Simulation summary

Bi2S3, nanosheet, biaxial strain ε_∥ = -1% by GGA-PBEsol => CBM depth below vacuum 4.37 eV
ordered Zr0.5Ti0.5VN2 [P2/m, no. 10], (001) plane strained biaxially by +1.2% by r²SCAN (remark: doubtful) => computed band gap 0.00 eV
ordered Ge0.75Si0.25O2 [R-3, no. 148], under biaxial strain of +2.4% in the (0001) plane, other dimensions fixed by HSE06@PBE => computed band gap 2.64 eV
O6Sr3W [R-3, no. 148], in the unit cell of Ca3WO6 by r²SCAN => ⟨d_NN⟩ 2.028 Å, ⟨d_NN⟩ (Sr site, 6-fold coordination) 2.382 Å
FeNi2Pt [Pmmm, no. 47] by GGA-PBE => magnetization M 1.11 μB/atom
ordered Cd0.625Hg0.125Zn0.25Se [P3m1, no. 156] by Stillinger-Weber (force field) => single-crystal elastic constant C44 24.02 GPa
Ba2SnZrO6 [P4/mmm] by PBE+D3(BJ)-ATM => bulk modulus K 149 GPa
BaHfS3 [Pm-3m] by MACE-MPA-0 (machine-learned potential) => polycrystalline shear modulus in the Voigt-Reuss-Hill approximation 37.27 GPa, Young's modulus E in the Hill approximation 94.82 GPa, total-energy difference E − E_P4mm 0.00 meV per atom, Poisson's ratio (Hill) 0.272, polycrystalline P-wave velocity 4.657 km s⁻¹, aggregate shear-wave velocity V_S 2.605 km s⁻¹
Ge2P2Te, sheet, -1.2% biaxial strain in its plane by LDA (remark: without LO-TO splitting) => highest-frequency Γ mode without LO–TO splitting 382 1/cm
hexagonal SeZn, (0001) plane strained biaxially by +2% by PBEsol+D3 => atomic volume 23.0 Å^3/atom; vs expt.: unstrained SeZn (P63mc): volume 22.39 Å³/atom (diffraction)
Ge4P2BrCl, sheet, +3% uniaxial strain in its plane, at right angles to a shortest lattice vector by GGA-PBEsol => E_strained − E_unstrained 1.877 meV per atom, in-plane uniaxial stress (+ tensile, − compressive) 1.099 N/m
Fe2Mn [Fmmm, no. 69], (001) plane strained biaxially by -1.5% by GGA-PBEsol => atomic volume 10.5 Å^3/atom
Ca2BiTaO6 [Pmm2] by SevenNet-0 (machine-learned potential) (remark: without LO-TO splitting) => highest-frequency Γ mode without LO–TO splitting 793 1/cm
ordered ZnSe0.5Te0.5 [P-4m2, no. 115] by GGA-PBE (remark: without LO-TO splitting) => highest-frequency Γ mode without LO–TO splitting 184 1/cm
CoFe [Cmmm, no. 65] by GGA-PBEsol => average DOS within approximately ±0.2 eV of the Fermi level 0.891 states/eV per atom, average v_F 3.596 10⁵ m/s, spin polarization P close to the Fermi level -60.90 %, largest local magnetic moment (spin contribution) 2.559 μB; vs expt.: CoFe (Pm-3m): ordered moment 2.9 μB (for Fe, ordered alloy, neutron diffraction and magnetometer)
GePt3Si3Ti [Pm, no. 6], +2% uniaxial strain parallel to [010] by MACE-MPA-0 (machine-learned potential) => atomic volume 15.7 Å^3/atom